DFT results

Q: What does rVV10 give for trigonal Mo1 Se6 Sn1 Zr1 (P3m1, trigonal)?
A: The calculated band gap E$_g$ is 0.00 eV.

Q: What does HSE06+D3 give for monoclinic C$_3$H$_2$F$_6$O$_4$S$_2$ (P2$_1$, monoclinic) (at 1 GPa)?
A: The calculated band gap E$_g$ is 7.22 eV.

Task: estimate the r²SCAN+SOC result for CrPt (P4/mmm).
Answer: calculated band gap E$_g$ 0.00 eV

Task: estimate the vdW-DF3-opt1 result for monoclinic Co1 Pt1 Si2 Zr2 (C2/m, monoclinic).
Answer: calculated band gap E$_g$ 0.00 eV

Q: What does SOGGA give for Mg4Cu2S5O (C2/m)?
A: The calculated band gap E$_g$ is 0.00 eV.

Q: What does GW (G₀W₀@PBEsol) give for monoclinic In4 S4 Si1 (Cc, monoclinic)?
A: The calculated band gap E$_g$ is 0.86 eV.

Task: estimate the PBEsol result for rhombohedral Au1 Ni2 Sn4 (R$\bar{3}$m, rhombohedral) (+1.2% biaxial strain in the (11-20) plane).
Answer: calculated band gap E$_g$ 0.00 eV

Q: What does HSE06 give for rhombohedral Al1 Cu4 Pt2 (R3m, rhombohedral)?
A: The calculated band gap E$_g$ is 0.00 eV.

Task: estimate the GW (G₀W₀@HSE06) result for Li2BaSiO4 (I-42m) (-2% biaxial strain in the (100) plane).
Answer: calculated band gap E$_g$ 7.52 eV

Task: estimate the HSE06 result for tetragonal Al1 Li1 Se2 (I$\bar{4}$2d, tetragonal).
Answer: calculated band gap E$_g$ 3.95 eV
Experiment gives Al1 Li1 Se2 (Pna21) a band gap of 3.6 eV (powder, optical band gap).

Q: What does mBEEF give for trigonal Hf2 O1 (P$\bar{3}$m1, trigonal)?
A: The calculated band gap E$_g$ is 0.00 eV.

Q: What does HSE06 give for hexagonal ordered Si$_{0.5}$Ge$_{0.5}$ (P$\bar{6}$m2, hexagonal) (-0.75% biaxial strain in the (10-10) plane)?
A: The calculated band gap E$_g$ is 1.04 eV.
In experiments on Si0.5Ge0.5 (alloy, amorphous), the optical gap is 1.45 eV (film, hydrogenated a-Si,Ge:H, about 50 at.% Ge, glow discharge, Tauc plot).

Task: estimate the r²SCAN+D3(BJ) result for rhombohedral Ga1 S1 (R$\bar{3}$m, rhombohedral) (+1% biaxial strain in the (10-10) plane).
Answer: calculated band gap E$_g$ 1.98 eV
When Ga1 S1 (3-layer polytype, R-3m) is measured, the band gap is 2.55 eV (film, room-temperature photoluminescence).

Task: estimate the HSE06 result for rhombohedral Hf1 Lu1 N2 (R$\bar{3}$m, rhombohedral).
Answer: calculated band gap E$_g$ 0.00 eV

Task: estimate the HSE06+D3(BJ) result for triclinic C$_{10}$H$_{18}$Br$_2$N$_4$S$_2$Sn (P$\bar{1}$, triclinic) (-2.4% uniaxial strain along [010]) (remark: doubtful: the cells may differ in a second way, such as a distortion that only some of them made, so their differences needn't come from the stated change).
Answer: calculated band gap E$_g$ 4.54 eV

Q: What does PBEsol give for orthorhombic Sc2 Se3 (Fddd, orthorhombic)?
A: The calculated band gap E$_g$ is 0.39 eV.
Measurements on it find a band gap of 2.13 eV.